DFT results

GW (G0W0 from PBE) gives selenium in R-3 a computed band gap of 1.99 eV. Measurements on it find a band gap of 1.9 eV (rhombohedral (Se6 rings)). HSE06 gives ordered InP0.2As0.8 in I-4m2 (-1.5% uniaxial strain along [110]) (remark: doubtful: the k-mesh, or the interpolation on it, may be too coarse) a computed band gap of 0.54 eV. PBEsol gives RuCo2NiSi8 in R3m (-2% uniaxial strain along [0001]) a computed band gap of 0.00 eV. PBEsol predicts that copper dialuminide in I4/mmm (+1.2% biaxial strain in the (001) plane) has a computed band gap of 0.00 eV. Experimentally, unstrained CuAl2 (CuAl2 type, I4/mcm) has a band gap of 0 eV (a metal, no gap). HSEsol predicts that HfSnO4 in P2_12_12 has a computed band gap of 4.70 eV. PBE predicts that delafossite PdCoO2 (at 12 GPa) has a computed band gap of 0.00 eV. In the lab, PdCoO2 (delafossite, R-3m) at ambient pressure shows a band gap of 0 eV (metallic, no gap). PBE+D3(BJ) predicts that palladium thiophosphate in P-3m1 (-1.5% biaxial strain in the (0001) plane) has a computed band gap of 1.37 eV. Experiment gives unstrained Pd3P2S8 (P-3m1) a band gap of 2.12 eV. PBEsol gives IrNi2GeSi2 in Pmm2 (at 4 GPa) a computed band gap of 0.00 eV. PBE predicts that NaGaSeTe in P4/mmm has a computed band gap of 0.00 eV. PW91 gives ordered Hf0.5Zr0.5O2 in P-4m2 (+2.4% uniaxial strain along [001], other dimensions held) a computed band gap of 4.35 eV. PW91 gives SrAl4 in I4/mmm a computed band gap of 0.00 eV. rev-vdW-DF2 predicts that MoTeO6 in Pmn21 (-1% biaxial strain in the (010) plane) has a computed band gap of 0.00 eV.